β-tridymite SiO2, (0001) in-plane biaxial strain of +2.4%; PET-OMat-S+D3(BJ) (machine-learned potential); volume per atom 17.7 Å³ per atom [experiment: unstrained SiO2 (P63/mmc): volume 15.23 Å³/atom (diffraction)]
FePtPdNi [Cmmm], (001) in-plane biaxial strain of +1.5%; revPBE; mean density of states in a window of roughly ±0.2 eV centred on EF 0.963 states/eV per atom; spin polarization near the Fermi level -50.06 %; maximum spin magnetic moment on a single atom 3.111 Bohr magnetons
BaLuV2O6 [Cmmm]; PBE+U; net spin moment 0.00 μB/atom
ordered InP0.25As0.5Sb0.25 [Amm2]; GFN1-xTB (tight binding); volume per atom 28.9 Å³ per atom
BaNiHfO4 [I4mm]; GGA-PBEsol (remark: doubtful); mean density of states in a window of roughly ±0.2 eV centred on EF 0.224 states/eV per atom
HfNbC2 [P4/mmm], (001) in-plane biaxial strain of +3%; GGA-PBEsol; perpendicular strain ε⊥ along the (001) normal -1.038 %
InBNP [Amm2]; r2SCAN meta-GGA; mean density of states in a window of roughly ±0.4 eV centred on EF 0.203 states/eV per atom
FeCo3Pt2 [P3m1]; EAM (force field) (remark: without LO-TO splitting); ω_max(Γ) 310 1/cm
Li5InN2Te [P4/mmm]; DFT-LDA; directionally averaged hole effective mass (harmonic mean) 0.644 m_0; Voigt–Reuss–Hill shear modulus 26.57 GPa; Hill Young's modulus EH 67.94 GPa; C11 77.99 GPa; C12 32.51 GPa
KSbS2 [C2/c], shear strain of +2.25% between the [001] and [010] directions; BLYP; directionally averaged hole effective mass (harmonic mean) 0.966 m_0
LiCoF4 [I41/amd]; r2SCAN meta-GGA; calculated band gap Eg 0.87 eV
GeBiSbSe4, nanosheet; PW91; EA 4.83 eV
ScYAlN3 [P3m1]; GGA-PBE; volume per atom 14.5 Å³ per atom
HfRuN2 [P-6m2]; PET-OMat-S (machine-learned potential); E_form -0.24 eV per atom
AuMg3 [P-6m2]; GGA-PBEsol; volume per atom 20.4 Å³ per atom [experiment: AuMg3 (P-3c1): volume 19.73 Å³/atom (diffraction)]
WMn [Cmmm]; GGA-PBEsol; E_form 0.12 eV per atom
ordered Cs0.5Rb0.5Cl0.5I0.5 [P4mm]; GGA-PBEsol; volume per atom 46.8 Å³ per atom
NbP [I41md], +2.25% biaxial strain in the (001) plane; GGA-PBE; strain-induced change in total energy 16.56 meV/atom; direction-averaged in-plane stress σip (positive for tension) 7.492 GPa
BaZnPF [P4/nmm]; HSE06@PBE; calculated band gap Eg 1.19 eV
ordered Mg1.5Zn1.5Al2N4 [C2], uniaxially strained by +1.5% along [010]; r2SCAN meta-GGA; cell parameter a 10.69 Å; lattice parameter b 6.882 Å; cell length c 5.472 Å; theoretical density 4.036 g/cc; average nearest-neighbour interatomic distance 1.947 Å; distance from magnesium to the closest atom in its first coordination shell 2.077 Å
RuNiSi4 [R-3m], pressure: 12 GPa; r2SCAN meta-GGA; mean density of states in a window of roughly ±0.2 eV centred on EF 0.277 states/eV per atom
HfSnO4 [P-4m2]; PBE+rVV10L; E_form -2.62 eV per atom
ordered Sr0.5Ca0.5CuO2 [P4/mmm], (001) in-plane biaxial strain of +0.5%; MACE-MPA-0 (machine-learned potential); volume per atom 12.9 Å³ per atom
ScSbSeTe2 [R3m], -3% biaxial strain parallel to (0001), zero out-of-plane strain; DFT-LDA; strain-induced change in total energy 19.65 meV/atom; direction-averaged in-plane stress σip (positive for tension) -4.039 GPa
MgHfTiO5 [Amm2], -2% biaxial strain in the (100) plane; GGA-PBEsol; volume per atom 12.0 Å³ per atom
Ti3VSi8 [Amm2], -2.4% biaxial strain parallel to (001), zero out-of-plane strain; DFT-LDA; calculated band gap Eg 0.00 eV
TaCuAl [Amm2], pressure: 4 GPa; GGA-PBEsol; mean density of states in a window of roughly ±0.4 eV centred on EF 0.557 states/eV per atom
SrPbTi2O6 [P4/mmm], -3% uniaxial strain along [001]; GGA-PBE; mean ε_trans 0.850 %
Na2MnSnTe4 [Cm], shear strain of +3.6% between the [010] and [100] directions; DFT-LDA; net spin moment 0.46 μB/atom
kyanite (Al2SiO5) [P-1], +1.5% uniaxial strain along [001]; r2SCAN meta-GGA; directionally averaged hole effective mass (harmonic mean) 2.384 m_0; strain-induced change in total energy 1.903 meV/atom; tension-positive uniaxial stress 4.742 GPa
tetragonal PbTiO3 [P4mm]; HSE06 hybrid DFT; calculated Eg (direct) 3.537 eV
LiCr3O8 [Pnnm], +2% uniaxial strain along [001]; r2SCAN meta-GGA (remark: not the ground state); maximum first-shell Cr–neighbour separation r_max 1.979 Å; mean ε_trans -0.717 %